Computed values

r2SCAN run on ZnPb₃S₃Se [R3m, No. 160] finished: energy of formation = -0.6 eV/atom
MS-B86bl run on Ti₂TaAl₅ [Pmm2, No. 25] finished: energy of formation = -0.4 eV/atom
LDA run on CoGaGe [F-43m, No. 216] finished: energy of formation = -0.3 eV/atom
mBEEF run on TaVMoRu [P4mm, No. 99] finished: energy of formation = -0.3 eV/atom
r²SCAN+D3(BJ) run on InBr₃ [C2/m, No. 12] finished: energy of formation = -1.2 eV/atom; vs lab value: formation enthalpy -411.1 kJ/mol (298 K)
PBEsol run on chalcopyrite CuTlSe₂ finished: energy of formation = -0.2 eV/atom; vs lab value: formation enthalpy -97.91 kJ/mol (298 K, EMF with Cu4RbCl3I2 solid electrolyte)
HSE06 run on ScSi2TaO8 [I-4m2] (remark: doubtful: it includes the strain energy of another functional's geometry) finished: energy of formation = -3.1 eV/atom
rev-vdW-DF2 run on Ca6PtAg [Amm2] finished: energy of formation = -0.4 eV/atom
LDA run on MgZr3Ti2 [P4/mmm] finished: energy of formation = 0.0 eV/atom
PBEsol run on InHI [Immm] finished: energy of formation = -0.3 eV/atom
HSE06 run on RhCu3 [Pmm2] (remark: doubtful: it includes the strain energy of another functional's geometry) finished: energy of formation = 0.1 eV/atom
WC run on VW2S4 [C2/m] (remark: doubtful: it includes the strain energy of another functional's geometry) finished: energy of formation = -0.8 eV/atom
PBEsol run on AuSn₂Sb [R-3m, No. 166] finished: energy of formation = -0.1 eV/atom
PBEsol run on LiSiNO [Pmmn] finished: energy of formation = -1.8 eV/atom
PET-OMAD-S (machine-learned potential) run on NaKS [F-43m, No. 216] finished: energy of formation = -1.0 eV/atom
PBEsol run on SrCa₂Ga [P4mm, No. 99] finished: energy of formation = -0.2 eV/atom
r²SCAN+D3(BJ) run on Na2Ga2SSe3 [R3m] finished: energy of formation = -0.2 eV/atom
PBEsol run on SnZn₄Te₂Se₃ [Cm, No. 8] finished: energy of formation = -0.4 eV/atom
MS-PBEl run on BaCu₂GaS₄ [I-42m, No. 121] (remark: doubtful: it includes the strain energy of another functional's geometry) finished: energy of formation = -0.8 eV/atom
RPA@r²SCAN run on Hf₂PS₂ [R-3m, No. 166] finished: energy of formation = -1.6 eV/atom
HSE06 run on Sn₂Sb₂Te₅ [Cm, No. 8] finished: energy of formation = -0.2 eV/atom
PBEsol run on Ca₂PtBi₃ [R32, No. 155] finished: energy of formation = -0.5 eV/atom
PBEsol run on V₃TaRu₂ [P4/mmm, No. 123] finished: energy of formation = -0.2 eV/atom
PET-MAD-S 1.6 (machine-learned potential) run on YTeF [Cmcm] finished: energy of formation = -3.0 eV/atom
PET-OMAD-S (machine-learned potential) run on Nb₂W₂C₃ [R3m, No. 160] finished: energy of formation = -0.3 eV/atom
SCAN run on ordered WGe₀.₅Si₁.₅ [P4/mmm, No. 123] finished: energy of formation = -0.2 eV/atom
PBEsol run on CsPbBiBr₆ [P312, No. 149] finished: energy of formation = -1.2 eV/atom
HSE06 run on MnCr₂CuN [P4/mmm, No. 123] finished: energy of formation = -0.1 eV/atom
PBEsol run on YScZnAg [P4mm, No. 99] finished: energy of formation = -0.3 eV/atom
MACE-MPA-0+D3(BJ) (machine-learned potential) run on ZnCdOS [Cc, No. 9] finished: energy of formation = -1.0 eV/atom
HSE06 run on HfAu [Pmma, No. 51] (remark: doubtful: it includes the strain energy of another functional's geometry) finished: energy of formation = -0.4 eV/atom
MACE-MPA-0 (machine-learned potential) run on BaAl₂ZrO₆ [P-3m1, No. 164] finished: energy of formation = -2.9 eV/atom